First-principles data

[DFT-r2SCAN] Zr5Sn2Si (Cmcm): theoretical Eg = 0.00 eV
[DFT-r2SCAN] PbNbS2 (P63/mmc): volume per atom = 22.0 Å3/atom
[HSE06+D3] KLiSb2O6 (R3): magnetic moment = 0.00 μB/atom
[DFT-r2SCAN] SiC: 4H-SiC with 2 C and 1 O added, and 1 Si removed, in charge state −1, structure 74d7f4: total energy change from the initial state = -0.41 eV
[DFT-r2SCAN] LiGa2TaO6 (R3): E_f = -2.46 eV/atom
[DFT-r2SCAN] Ni2Pd2Bi3Sb (P-6m2): E_f = -0.18 eV/atom
[r2SCAN+rVV10] Pt2TlSb (P-6m2): E_f = -0.31 eV/atom
[VASP (PBEsol)] 700 °C-grown Si_(1−x)Ge_x:Ga (x = 30%, Ga concentration 10^20.1 cm⁻³): log₁₀(p/cm⁻³) = 20.10, decimal logarithm of the solubility in atoms per cubic centimetre = 20.10, chemical potential excess over saturation = -0.00130 eV
[DFT-HSE06] BaSnF4 (P4/nmm): theoretical Eg = 4.40 eV
[our DFT code (r2SCAN)] CuGaO2:Mg ([Mg] = 10^20.48 cm⁻³, growth temperature 1080 °C, anion share 0.75, Cu share 0.5): log₁₀(p/cm⁻³) = 20.07, log10 of the compensating charge concentration in cm⁻³ = 15.7
[r2SCAN+U] Ba2NiCoO6 (C2/m): theoretical Eg = 1.43 eV
[DFT-PBE] La2Ac (P6/mmm): ρ_calc = 7.07 g/cm3, E_hull (compound itself excluded from the hull) = 19 meV/atom, cohesive energy = 4.03 eV/atom, electronic DOS g(EF) = 1.60 per eV per atom
[our DFT code (PBEsol)] Si: silicon with 3 B and 1 Ga added, and 3 Si removed, structure 30005f: total energy change from the initial state = -0.69 eV
[r2SCAN+rVV10] LaRh (Cmcm): E_f = -0.75 eV/atom [experiment: formation enthalpy -113 kJ/mol (298 K, high temperature calorimetry)]
[LDA against the same structure] CaAl2O4 (P21/m), compare: structure: ΔE (LDA) relative to the lower-lying structure reported for this attempt = 15 meV/atom
[RPBE] NbRhSb (Pnma), (100)-oriented surface: RPBE adsorption energy of H = -0.25 eV, ΔE_ads(CH3) at the RPBE level = 0.83 eV, relative adsorption energy Ead(H) − Ead(CH3) at the RPBE level = -1.07 eV
[DFT-r2SCAN] TiNbC2 (P4/mmm), interstitial H: H binding energy (one added atom) = -1.44 eV, volume occupied by a single inserted H atom = 2.8 Å³, ΔM_tot of the cell on adding one H atom = 0.00 μ_B
[r2SCAN+rVV10] elpasolite Cs2NaTbCl6: ρ_calc = 3.62 g/cm3, E_hull (compound itself excluded from the hull) = -29 meV/atom
[an independent-particle absorption spectrum with spin-orbit coupling (PBE, with HSE06's shift)] HgU2O7 (C2/m), gap: HSE06, wavelength: 589, thickness: 500: theoretical absorption onset offset E_onset − Eg including SOC = 0.34 eV, difference in optical absorption threshold between polarizations including spin-orbit interaction = 0.05 eV, absorption coefficient at 589 nm with SOC = 0.00 per μm, maximum theoretical photovoltaic efficiency of a 500 nm thick absorber layer including spin-orbit coupling = 2.7 %, index of refraction at λ = 589 nm with spin–orbit interaction = 2.89, SOC-included refractive-index anisotropy Δn at 589 nm = 0.199
[drift-diffusion with the PBEsol/HSE06 barrier] TaC/2.5 nm HfO2/0.5 nm SiO2 gate stack with 3 C in the O layer: threshold voltage Vth = 0.388 V, number of channel carriers per unit area = 4.81 10¹²/cm²
[DFT-r2SCAN] D023-ZrGa3 (I4/mmm): modulus of rigidity (G) = 76 GPa, Young's modulus E = 185 GPa
[DFT-r2SCAN] ordered Cd0.6Zn0.4Cl2 (R-3m): volume per atom = 30.2 Å3/atom
[DFT-r2SCAN] Mg2Ga (I4/mcm), (101)-oriented surface: γ_surf = 0.73 J m⁻²
[DFT-r2SCAN] Pb3ZnGe3Si2O14 (P321): E_f = -1.98 eV/atom
[G0W0@r2SCAN] Sr3SnSe4 (R-3m), start: r²SCAN: lowest direct r2SCAN+G0W0 bandgap = 2.52 eV, ΔEg (direct minus fundamental, G0W0 from r²SCAN) = 0.00 eV
[DD-r2SCANH with spin-orbit coupling] Cu2Al2SeS3 (C2): theoretical Eg = 3.25 eV
[DFT-r2SCAN] YIr2B2C (I4/mmm), interstitial H: H binding energy (one added atom) = -0.31 eV, volume occupied by a single inserted H atom = 2.3 Å³, ΔM_tot of the cell on adding one H atom = 0.00 μ_B
[r2SCAN+rVV10] BaCrO4 (I-42m), (001) surface, no spin: γ_surf = 0.47 J m⁻²
[our DFT code (PBEsol)] TiN: the TiN(001) surface with 1 N and 4 O added, structure af2cee: total energy change from the initial state = 0.75 eV
[DFT-r2SCAN] UAsSe (P4/nmm) (remark: the magnetic order is undecided): largest site-resolved magnetic moment = 2.42 μ_B, μ0M = 0.45 T, absolute spin polarisation at the Fermi level = 77 %, lowest energy among non-FM spin configurations, referenced to FM = 1 meV per magnetic atom [experiment: ordered moment 1.5 μB (ZrSiS type, for U), saturation moment per atom 0.43 μB (4.2 K, spontaneous moment from easy-axis magnetisation)]
[PET-MAD] In2Hf2Nb2N3 (R-3m), (0001)-oriented surface: transition-state energy ETS for dissociative adsorption of H2 (ML force field for both relaxation and energies) = 0.81 eV, MLIP molecular adsorption energy of H2 (MLIP-relaxed structures) = -0.08 eV, dissociative adsorption energy of H2 with fragments on neighboring sites, relaxed and evaluated with a machine-learned potential = 0.31 eV
[r2SCAN+rVV10] CsRuCuAs2 (I-4m2): ρ_calc = 6.32 g/cm3, cohesive energy = 3.90 eV/atom, electronic DOS g(EF) = 0.479 per eV per atom